Calculated properties

| formula | space group | case | experiment | theory | remark | result |
|---|---|---|---|---|---|---|
| Mn2CoZn | #216 | - | - | PBEsol | not the ground state | C11 130.2 GPa; C12 130.0 GPa; C44 117.4 GPa; highest spin magnetic moment among all atomic sites 3.058 μ_B |
| AuCu3-type LaPd3 | - | - | - | HSE12s | - | density of electronic states g(E) within roughly 0.4 eV on either side of the Fermi level 0.204 states/eV per atom |
| Ti4VGe3 | I4/mcm | -2.4% uniaxial strain along [110] | - | PET-OMAD-S (machine-learned potential) | - | average volume per atom 14.8 A^3/atom |
| CoRhAu | #129 | - | - | LDA | - | net magnetization 0.63 μB/atom |
| LuInCr2O8 | #164 | - | - | MS-PBEl | - | average volume per atom 18.0 A^3/atom |
| GeSi5 | #164 | -1% uniaxial strain along [0001] | - | GLLB-SC | - | m_e* 0.28 m_e |
| Ba2SrWO6 | #12 | +1.5% biaxial strain in the (010) plane | - | r2SCAN+rVV10 | - | calculated energy gap 3.18 eV |
| Ta2WGe2 | #127 | -3% biaxial strain in the (001) plane | - | PBEsol | - | density of electronic states g(E) within roughly 0.2 eV on either side of the Fermi level 0.544 states/eV per atom; strain energy E_s 32.19 meV atom⁻¹; mean in-plane stress (negative in compression) -10.74 GPa |
| NbCr6Ge6 | P6/mmm | - | - | SOGGA | - | density of electronic states g(E) within roughly 0.4 eV on either side of the Fermi level 0.944 states/eV per atom |
| CrInTe4 | P2/m | -4.5% uniaxial strain along [010], other dimensions held | - | r2SCAN | - | density of electronic states g(E) within roughly 0.4 eV on either side of the Fermi level 0.412 states/eV per atom; highest spin magnetic moment among all atomic sites 2.678 μ_B |
| BaSrCl4 | #123 | - | - | GAM | - | calculated energy gap 4.99 eV |
| N (elemental nitrogen) | #4 | at 4 GPa | - | r2SCAN+D3(BJ) | doubtful | average nearest-neighbor distance ⟨d_NN⟩ 1.105 angstrom |
| Pb3Si5C6Ge2 | #156 | on the lattice of Sn3Si5C6Ge2 | - | rev-vdW-DF2 | - | calculated energy gap 0.00 eV |
| V5C6 | Cmmm | on the lattice of V5B6 | - | PBEsol | - | density of electronic states g(E) within roughly 0.4 eV on either side of the Fermi level 0.563 states/eV per atom |
| Ba2Pt3AuSn4 | P-4m2 | - | - | LDA | - | ΔH_f -0.76 eV atom⁻¹ |
| Sr4TeSe3 | #74 | - | - | LDA | doubtful: it includes the strain energy of another functional's geometry | ΔH_f -2.11 eV atom⁻¹ |
| Hf4Zr2FeAs2 | Amm2 | - | - | HSE12 | - | calculated energy gap 0.00 eV |
| AlBiS | #62 | - | - | r2SCAN | - | mass per unit volume 5.524 g/cm3; average nearest-neighbor distance ⟨d_NN⟩ 2.462 angstrom; a-axis length 16.30 angstrom; unit cell dimension b 3.658 angstrom; lattice parameter c 5.406 angstrom; ⟨d_NN⟩ (S site, 3-fold coordination) 2.320 angstrom |
| post-perovskite iron sesquioxide | - | +2.4% biaxial strain in the (010) plane | unstrained Fe2O3 (γ (maghemite)): saturation moment per atom 0.478 μB | r2SCAN | - | net magnetization 2.00 μB/atom |
| AgSn | #194 | - | - | PBEsol+D3(BJ) | doubtful: it includes the strain energy of another functional's geometry | ΔH_f 0.01 eV atom⁻¹ |
| SbGaCl6 | #5 | - | - | r2SCAN+D3(BJ) | - | ΔH_f -1.15 eV atom⁻¹ |
| KNiO6I | P312 | +2.4% uniaxial strain along [0001] | - | mTASK | doubtful | m_e* 3.72 m_e |
| Ge5Si4C3 | #6 | +5.4% shear strain between [001] and [010] | - | rMS-RPBEl | - | density of electronic states g(E) within roughly 0.4 eV on either side of the Fermi level 0.076 states/eV per atom |
| RhGa | #198 | - | RhGa (Pm-3m): volume 13.55 Å³/atom (diffraction) | PET-MAD-S 1.6 (machine-learned potential) | - | average volume per atom 14.1 A^3/atom |
| NbMo5N3 | #156 | - | - | HSE12s | - | calculated energy gap 0.00 eV |
| Y3La3Ta2O14 | C2 | - | - | r2SCAN | - | mass per unit volume 6.704 g/cm3; average nearest-neighbor distance ⟨d_NN⟩ 2.119 angstrom; a-axis length 10.74 angstrom; unit cell dimension b 7.669 angstrom; lattice parameter c 7.634 angstrom; β (conventional cell) 90.02 ° |
| Au2ZnGa3 | #224 | - | - | rSCAN | - | average volume per atom 18.6 A^3/atom |
| WMoSi4C6 | #156 | - | - | HSE06 | - | calculated energy gap 0.00 eV |
| inverse Heusler Mn2CoGe | - | -2.25% biaxial strain in the (001) plane, other dimensions held | - | PBEsol | - | average nearest-neighbor distance ⟨d_NN⟩ 2.409 angstrom; shortest Co nearest-neighbour distance 2.409 angstrom; distance from cobalt to the furthest atom in its first coordination sphere 2.409 angstrom |
| ZnCuHf2O6 | R3 | - | - | PBEsol+DMFT | - | largest local d moment surviving at long times in the paramagnet 0.930 μ_B; largest instantaneous d-electron local moment 0.971 μ_B |
| Al4InGaP4As2 | Cm | +4.5% uniaxial strain along [001] | - | PBEsol | - | calculated energy gap 1.12 eV |
| TiVO4 | #119 | -0.75% biaxial strain in the (001) plane | - | LAK | - | density of electronic states g(E) within roughly 0.2 eV on either side of the Fermi level 0.555 states/eV per atom; spin polarization around the Fermi energy 100 %; highest spin magnetic moment among all atomic sites 1.057 μ_B |